Simulation summary

Crystal	Space group	Case	Functional	Remark	Result	expt.
GeC2N4	Pn-3m, #224	-	PET-OMAD-S (machine-learned potential)	-	formation energy 0.21 eV/atom	-
PdNiSi2	Pmc21	-	PBE	-	density of states within about 0.2 eV of the Fermi level 0.246 states/eV per atom	-
w-AlN	-	Ga dopant on an Al site (GaAl), +2.4% biaxial strain in the (0001) plane, 1/36 doping	PBEsol	-	substitution energy 1.76 eV	-
Rb3AgAu2C6N6	P-1, #2	-	PBE+D3	doubtful: it includes the strain energy of another functional's geometry	formation energy -0.06 eV/atom	-
In3PSb2	P3m1, #156	S dopant on a Sb site (SSb) (site 1 of 2), 1 out of 8	PBE+SOC	-	density of states within about 0.4 eV of the Fermi level 0.134 states/eV per atom	-
HfZrC2	P4/mmm, #123	-	PET-OMat-S (machine-learned potential)	-	formation energy -0.96 eV/atom	-
scheelite LaNbO4	-	(001) surface plane, t_film = 11.5 Å	WC	-	ionization energy 6.71 eV	-
WMo3S8	P-6m2, #187	As dopant on a S site (AsS) (site 4 of 4), 1 out of 24	rVV10	-	substitution energy 2.16 eV	-
MoSeTe	-	2D sheet	HSE06@PBE	-	calculated band gap 1.71 eV	-
RuIr6	C2/m, #12	neutral vacant Ir site (VIr) (next to 11 Ir and 1 Ru), 28-atom supercell, Ru-rich conditions	PBEsol	-	formation energy 2.10 eV	-
InGaP2	Pm, #6	C dopant on a P site (CP) (site 4 of 6), 1 out of 12	PBE+D3	doubtful: it includes the strain energy of another functional's geometry	substitution energy 2.92 eV	-
TaC	Immm, #71	-	PBEsol	-	density of states within about 0.4 eV of the Fermi level 0.311 states/eV per atom; Drude plasma energy (mean over directions) 8.316 eV; resistivity times mean free path, ρλ (mean over directions) 6.913 10⁻¹⁶ Ω m²	TaC (Fm-3m): plasma energy 7.9 eV (fit to optical phase data)
Ti4C3N	Pm-3m, #221	neutral vacant N site (VN), 32-atom supercell, elemental reference states	MACE-MPA-0 (machine-learned potential)	-	formation energy 2.79 eV	-
Pb3Sn	P63/mmc, #194	(0001) surface plane, t_film = 11.3 Å	PBE	doubtful: it includes the strain energy of another functional's geometry	surface energy 0.22 J/m2	-
FeNiP	P-62m, #189	neutral vacant Ni site (VNi), 27-atom supercell, elemental reference states	PBEsol	-	formation energy 0.86 eV	-
CsLaNF	R3m	(11-20) surface, 5.8 Å film	PBE	-	calculated band gap 0.63 eV	-